DFT results

r²SCAN gives HgHf₂Ti (P4/mmm, #123) (remark: without LO-TO splitting) a highest phonon wavenumber at q = 0 (without LO–TO splitting) of 237 cm⁻¹.

PBEsol gives In₃AlN₂As₂ (R3m, #160) (remark: without LO-TO splitting) a highest phonon wavenumber at q = 0 (without LO–TO splitting) of 527 cm⁻¹.

HISS+SOC gives TiRu₃ (Pm3̄m, #221) (remark: without LO-TO splitting) a highest phonon wavenumber at q = 0 (without LO–TO splitting) of 243 cm⁻¹.

PBEsol predicts that BaNiGa (P6₃/mmc, #194) (remark: without LO-TO splitting) has a highest phonon wavenumber at q = 0 (without LO–TO splitting) of 208 cm⁻¹.

r²SCAN gives AuAgIn₄ (P4/mmm, #123) (remark: without LO-TO splitting) a highest phonon wavenumber at q = 0 (without LO–TO splitting) of 147 cm⁻¹.

PBEsol gives Mg₄InGaSb₂N₈ (Pm, #6) (remark: without LO-TO splitting) a highest phonon wavenumber at q = 0 (without LO–TO splitting) of 704 cm⁻¹.

rev-vdW-DF2 predicts that CaNa₂S₂ (P3̄m1, #164) (remark: without LO-TO splitting) has a highest phonon wavenumber at q = 0 (without LO–TO splitting) of 248 cm⁻¹.

PBEsol predicts that Al₄NP₂As (Pm, #6) (remark: without LO-TO splitting) has a highest phonon wavenumber at q = 0 (without LO–TO splitting) of 617 cm⁻¹.

PBEsol gives KC2N2Br (C2/m) (remark: without LO-TO splitting) a highest phonon wavenumber at q = 0 (without LO–TO splitting) of 2140 cm⁻¹.

PBEsol predicts that Fe₆AlGe (P4/mmm, #123) (remark: without LO-TO splitting) has a highest phonon wavenumber at q = 0 (without LO–TO splitting) of 362 cm⁻¹.

r²SCAN predicts that ZrPtGa (P6₃/mmc, #194) (uniaxial strain ∥ [112̄0]: -0.75%) (remark: without LO-TO splitting) has a highest phonon wavenumber at q = 0 (without LO–TO splitting) of 250 cm⁻¹.

PBEsol gives Ti₄WC₄ (I4/m, #87) (remark: without LO-TO splitting) a highest phonon wavenumber at q = 0 (without LO–TO splitting) of 703 cm⁻¹.

SevenNet-l3i5 (machine-learned potential) predicts that Ta2Mo (P-3m1) (remark: without LO-TO splitting) has a highest phonon wavenumber at q = 0 (without LO–TO splitting) of 207 cm⁻¹.

PET-MAD-S 1.6 (machine-learned potential) predicts that NbS (I41md) (remark: without LO-TO splitting) has a highest phonon wavenumber at q = 0 (without LO–TO splitting) of 365 cm⁻¹.

r²SCAN predicts that Al₂B₂SbAs₃ (Cm, #8) (remark: without LO-TO splitting) has a highest phonon wavenumber at q = 0 (without LO–TO splitting) of 594 cm⁻¹.

PET-OMat-S (machine-learned potential) gives CaAu₄Sb (F4̄3m, #216) (remark: without LO-TO splitting) a highest phonon wavenumber at q = 0 (without LO–TO splitting) of 183 cm⁻¹.

PET-OMat-S (machine-learned potential) gives Cu2SnTe3 (Imm2) (at 3 GPa) (remark: without LO-TO splitting) a highest phonon wavenumber at q = 0 (without LO–TO splitting) of 194 cm⁻¹.

PBEsol gives WP2 (C2/m) (-3% biaxial strain in the (100) plane) (remark: without LO-TO splitting) a highest phonon wavenumber at q = 0 (without LO–TO splitting) of 486 cm⁻¹. As measured, unstrained WP2 (C2/m) has a highest zone-centre phonon of 508 cm⁻¹ (single crystal, Raman scattering).

r²SCAN gives Hf₂N₂O (I4/mmm, #139) (remark: without LO-TO splitting) a highest phonon wavenumber at q = 0 (without LO–TO splitting) of 819 cm⁻¹.

vdW-DF-cx predicts that SnSe2 (R-3m) (at 4.5 GPa) (remark: without LO-TO splitting) has a highest phonon wavenumber at q = 0 (without LO–TO splitting) of 250 cm⁻¹.

rev-vdW-DF2 predicts that SrCaAg₂Ga₂ (P3̄m1, #164) (remark: without LO-TO splitting) has a highest phonon wavenumber at q = 0 (without LO–TO splitting) of 179 cm⁻¹.

r²SCAN predicts that Cu₆TaVTe₈ (P4̄m2, #115) (remark: without LO-TO splitting) has a highest phonon wavenumber at q = 0 (without LO–TO splitting) of 299 cm⁻¹.

HSE06+D3(BJ) gives 3R-tantalum disulfide (remark: without LO-TO splitting) a highest phonon wavenumber at q = 0 (without LO–TO splitting) of 423 cm⁻¹. Experiment gives TaS2 (2H, P63/mmc) a highest zone-centre phonon of 400 cm⁻¹ (Raman spectroscopy).

PBEsol predicts that YSc2InN4 (I4/mmm) (remark: without LO-TO splitting) has a highest phonon wavenumber at q = 0 (without LO–TO splitting) of 538 cm⁻¹.

PET-OMat-S (machine-learned potential) predicts that Ti₄W₅ (P3̄m1, #164) (remark: without LO-TO splitting) has a highest phonon wavenumber at q = 0 (without LO–TO splitting) of 227 cm⁻¹.

PBEsol predicts that K₃MgCuBiO₆ (C2, #5) (remark: without LO-TO splitting) has a highest phonon wavenumber at q = 0 (without LO–TO splitting) of 529 cm⁻¹.

r²SCAN gives Mn₂SiSe₄ (Cmmm, #65) (remark: without LO-TO splitting) a highest phonon wavenumber at q = 0 (without LO–TO splitting) of 379 cm⁻¹.

HSE06 predicts that TiSi (P4/mmm) (remark: without LO-TO splitting) has a highest phonon wavenumber at q = 0 (without LO–TO splitting) of 367 cm⁻¹.

HSE06 gives LaScO3 (Imma) (remark: without LO-TO splitting) a highest phonon wavenumber at q = 0 (without LO–TO splitting) of 699 cm⁻¹.

optB88-vdW gives MoSnSSe3 (P3m1) (remark: without LO-TO splitting) a highest phonon wavenumber at q = 0 (without LO–TO splitting) of 369 cm⁻¹.

SevenNet-l3i5 (machine-learned potential) gives lead metavanadate (PbV₂O₆) (P3̄1m, #162) (remark: without LO-TO splitting) a highest phonon wavenumber at q = 0 (without LO–TO splitting) of 709 cm⁻¹.

r²SCAN predicts that Pb₂Cd₂S₃Se (R3̄m, #166) (remark: without LO-TO splitting) has a highest phonon wavenumber at q = 0 (without LO–TO splitting) of 251 cm⁻¹.